Computed values

When Mg₄As₂Se (P4/mmm, tetragonal) is calculated with DFT (PBEsol), the formation enthalpy is -0.51 eV per atom.
When barium titanium tin oxide (Ba₂TiSnO₆) (P4/mmm, tetragonal) (-1% (110) biaxial strain) is calculated with PET-MAD-S 1.6 (machine-learned potential), the average volume per atom is 13.3 A^3/atom.
We ran DFT (PBEsol) on m-HfO₂ (external pressure of 3 GPa) and found that its static dielectric constant κ is 17.1. Experimentally, HfO2 (monoclinic, P21/c) at ambient pressure has a static permittivity of 18 (298 K, approximate).
When manganese telluride (MnTe) (P6₃/mmc, hexagonal) (-0.5% (0001) biaxial strain) is calculated with CHGNet 0.3.0 (machine-learned potential), the average volume per atom is 22.6 A^3/atom. When unstrained MnTe (Fm-3m) is measured, the volume is 26.73 Å³/atom (diffraction).
We ran rev-vdW-DF2 on tungsten phosphide (WP₂) (C2/m, monoclinic) and found that its computed VBM–CBM gap is 0.00 eV. Experimentally, WP2 (Cmc21) has a band gap of 0 eV (a metal, no gap).
When cadmium sulfide (CdS) (F-43m, cubic) (same cell size and shape as CdSe) is calculated with PET-OMat-S+D3(BJ) (machine-learned potential), the polycrystalline longitudinal sound velocity is 3.598 km s⁻¹, the speed of sound (shear waves, polycrystal) is 2.070 km s⁻¹ and the Debye characteristic temperature from elastic data is 223.6 K. As measured, unstrained CdS (P63mc) has a transverse speed of sound of 1.79 km/s and a Debye temperature of 219 K. As measured, unstrained CdS (hexagonal, point group 6mm, P63mc) has a longitudinal speed of sound of 4500 m/s (single crystal, extensional mode).
We ran PBE+D3(BJ) on La₂Cl₃I₃ (Amm2, orthorhombic) (ε_[100] = +1.5%, uniaxial) and found that its computed min. direct gap is 1.918 eV.
We ran DFT (PBEsol) on AgPd₂Sn intermetallic (R3m, rhombohedral) and found that its average volume per atom is 16.4 A^3/atom.